Calculated properties

Within GGA-PBEsol, Cd₃ZnS₃Se (space group R3m, rhombohedral) is found to have a bulk modulus of 63 GPa. Within PET-MAD-S 1.6 (machine-learned potential), HfNb₅N₆ (space group R32, rhombohedral) is found to have a bulk modulus of 233 GPa. Within MEAM (force field), AlN (space group P63/mmc) (started as NiAs type) is found to have a bulk modulus of 240 GPa. When AlN (wurtzite, P63mc) is measured, the bulk modulus is 208 GPa (powder, high-pressure XRD). ordered Ge₀.₂₅Si₀.₇₅ (space group P4̄m2, tetragonal) was studied in GGA-PBE, where its bulk modulus equals 81 GPa. Within revPBE, Al₃PAs₂ (space group Imm2, orthorhombic) is found to have a bulk modulus of 69 GPa. Within SevenNet-l3i5 (machine-learned potential), willemite-II silicon nitride is found to have a bulk modulus of 251 GPa. Experiment gives Si3N4 (β, P63/m) a bulk modulus of 234 GPa (ceramic, hot-pressed, textured). Within MACE-MPA-0+D3(BJ) (machine-learned potential), Lu2InGaO6 (space group P-6m2) is found to have a bulk modulus of 163 GPa. CaSnTi₂O₆ (space group P4/mmm, tetragonal) was studied in MACE-MPA-0 (machine-learned potential), where its bulk modulus equals 184 GPa. Within MACE-MPA-0 (machine-learned potential), RuAl2 (space group I4/mmm) is found to have a bulk modulus of 175 GPa. Within SevenNet-0 (machine-learned potential), Li₃Al₂Bi₂ (space group C2/m, monoclinic) is found to have a bulk modulus of 16 GPa. Cu₂NF (space group P4̄m2, tetragonal) was studied in PET-MAD-S 1.6 (machine-learned potential), where its bulk modulus equals 114 GPa. Sr₂HfSnO₆ (space group P4/m, tetragonal) was studied in MACE-MPA-0+D3(BJ) (machine-learned potential), where its bulk modulus equals 152 GPa. Within EAM (force field), Fe₇Co₄Ni₃ (space group P4mm, tetragonal) is found to have a bulk modulus of 160 GPa. GaAlPSb (space group Pmm2, orthorhombic) was studied in GGA-PBEsol, where its bulk modulus equals 66 GPa. VTaTiC₃ (space group P3m1, trigonal) was studied in SevenNet-l3i5 (machine-learned potential), where its bulk modulus equals 281 GPa. Within SevenNet-l3i5 (machine-learned potential), ordered Sc₀.₇₅Al₀.₂₅N (space group Pm3̄m, cubic) is found to have a bulk modulus of 204 GPa.